{"compound": "pyrochlore-type La2Zr2O7", "observed": "formation enthalpy = -4102 kJ/mol (powder, 298 K, high-temperature oxide melt drop solution calorimetry)", "method": "revPBE", "formation energy [eV/atom]": -3.34}